- Ag2PdPtS4 in #10: HSE06 calculated energy band gap 0.61 eV
- GaSbO4 in #65: HSE06 calculated energy band gap 3.05 eV
- RuInGa2 in #113: r²SCAN+rVV10 calculated energy band gap 0.12 eV
- BaCeO3 in Pnma: HSE06 calculated energy band gap 4.13 eV; vs observed: optical gap 4.1 eV (at an unstated temperature, by optical absorption spectroscopy)
- BeAl2O4 in #62: GW (G0W0 from r²SCAN) calculated energy band gap 10.04 eV; vs observed: band gap 9.0 eV (single crystal, 300 K, estimate from VUV reflection and luminescence excitation spectra)
- MgBe4S5 in P21: HSE06 calculated energy band gap 4.92 eV
- tetragonal Zn3P2: r2SCAN calculated energy band gap 0.68 eV; vs observed: band gap 1.5 eV
- CuScTe2 in #156: HSE06 calculated energy band gap 1.00 eV